Simulation summary

Calculations on Cu2GeS3 (space group Cm) (ordered Imm2 structure) with HSE06 yield a calculated E_g of 0.69 eV. Experimentally, Cu2GeS3 (Cc) has a band gap of 1.59 eV (exciton photoluminescence).

Calculations on Mg4Ag2Au4InGa (space group P2/m) with PET-OMat-S (machine-learned potential) (remark: without LO-TO splitting) yield a top zone-centre optical mode of 249 cm⁻¹.

With PBEsol, we obtain for CuAg2NbS3Te (space group Cm) (ordered Cm structure with 50% unlike-atom pairs) an energy relative to the Cm ordering with 67% unlike pairs of 11.75 meV atom⁻¹.

Calculations on CaC4O4 (space group I41/amd) with HSE06 yield a calculated E_g of 5.51 eV.